Computed values

Zr19MoSb12N3Te (No. 149) by r2SCAN → mass per unit volume 7.78 g/cm3, signed distance to the hull of all other phases (positive above) 75 meV atom⁻¹, cohesive energy per atom 5.40 eV/atom, electronic density of states at the Fermi level N(E_F) 0.52 per eV per atom
SiTeSe (Cc) by the study of doping limits (r2SCAN+rVV10, against HSE06's band edges) → lowest Fermi level attainable by p-type doping, referenced to the VBM -0.48 eV, n-type pinning energy below the CBM 0.03 eV, larger of the doping-limit offsets E_C − E_lim(n) and E_lim(p) − E_V 0.03 eV
Cs2PbC14Bi6 (No. 6) by r2SCAN+rVV10 → formation energy per atom -0.06 eV/atom
PbY3Bi4Te12 (No. 160) by r2SCAN+rVV10 → magnetic moment per atom 0.00 μB per atom
Zr12CdTlC6Te4 (P3) by r2SCAN → shear modulus G 83 GPa, elastic modulus 206 GPa
CsKSi2 (No. 142) by r2SCAN → mean atomic volume 34.5 Å³/atom
Cd2Zn3I8 (No. 11) by r2SCANh → computed band gap 3.20 eV
Sc2ZrN (No. 194) by r2SCAN → magnetic moment per atom 0.00 μB per atom
Mg4InPTe4 (No. 36), start: r²SCAN by G0W0@r2SCAN → smallest vertical quasi-particle gap at the G₀W₀ level with an r²SCAN reference 3.31 eV, r2SCAN-based G0W0 direct–fundamental gap difference 0.00 eV
Nd3Cu2Hf(PO4)(SO4)3(TeO3)4 (No. 1) by HSE06 (remark: 4f levels left out) → computed band gap 4.07 eV
ReAlGe (No. 107) by r2SCAN → shear modulus G 164 GPa, elastic modulus 390 GPa
MnAg3In2 (0001) (No. 164) by r2SCAN → specific surface energy 0.80 J m⁻²
Ga2SiSe4 (No. 23) by HSE06 → computed minimum direct energy gap 2.79 eV
mullite-type Bi2Ga4O9 by r2SCAN+rVV10 → m*_DOS,e 0.69 m₀, m*_DOS,h 9.32 m₀, minimum energy separation to the next conduction band for states near the CBM 0.76 eV, m*_e along the lightest axis 0.49 m₀, effective electron mass m_n* in the direction of largest mass 1.33 m₀, abs(E_c↑ − E_c↓) 0.00 eV
Ba2BiScO6 (No. 225) by HSE06 → computed minimum direct energy gap 3.49 eV, computed band-gap energy (incl. SOC) 3.50 eV
mazorite (tribasic barium phosphate) by r2SCAN → mass per unit volume 5.22 g/cm3, signed distance to the hull of all other phases (positive above) -144 meV atom⁻¹, cohesive energy per atom 5.89 eV/atom; vs expt.: density 5.25 g/cm³
AgCd2InSe4 (No. 121) by HSEsol → computed band gap 1.11 eV
Hf3TiO8 (No. 121) by G0W0@r2SCAN, before the exciton → computed G0W0 band gap without excitonic effects 5.65 eV
InZrTe (No. 129) by r2SCAN+rVV10 → mass per unit volume 7.70 g/cm3, signed distance to the hull of all other phases (positive above) 38 meV atom⁻¹, cohesive energy per atom 4.43 eV/atom, electronic density of states at the Fermi level N(E_F) 0.49 per eV per atom
ZrOsP (10-11) (No. 189) by r2SCAN → electron work function 4.07 eV
TlZr4Te5 (No. 187) by r2SCAN+rVV10 → mean atomic volume 26.1 Å³/atom
W3SeF16 (P1) by a fit to the RPA's screening (on r2SCAN's bands) → inverse screening radius 1.34 Å⁻¹
Ti7V2Sn2C6N2 (P-3m1) by r2SCAN → mass per unit volume 5.88 g/cm3, cohesive energy per atom 6.41 eV/atom, electronic density of states at the Fermi level N(E_F) 0.501 per eV per atom
BaPdZn (No. 129) by PBEsol → formation energy per atom -0.44 eV/atom
Li2Ge(OH)6 (No. 147) by r2SCAN+rVV10 → mass per unit volume 2.93 g/cm3, signed distance to the hull of all other phases (positive above) 5 meV atom⁻¹, cohesive energy per atom 4.07 eV/atom
CuGaSnSeS3 (P1) by HSE06 → computed band gap 2.02 eV
tantalum(IV) telluride (No. 147), nonmagnetic calculation by r2SCAN+rVV10 → computed band gap 0.00 eV; vs expt.: TaTe2 (C2/m): band gap 0 eV (metallic, no gap)
Na5TlCo2Hf2V6O24 (No. 5) by r2SCAN → K_0 75 GPa
KIrS2 (10-10) (No. 164) by r2SCAN → ionization energy 3.38 eV
Ti5V2B6C3 (No. 65) by r2SCAN → mass per unit volume 4.92 g/cm3, signed distance to the hull of all other phases (positive above) 39 meV atom⁻¹, cohesive energy per atom 6.77 eV/atom, electronic density of states at the Fermi level N(E_F) 0.30 per eV per atom
Sr9Ta5TeO24 (No. 1) by HSE06 → computed band gap 3.94 eV
magnesium orthophosphate (10-1) (No. 14) by r2SCAN → specific surface energy 0.82 J m⁻²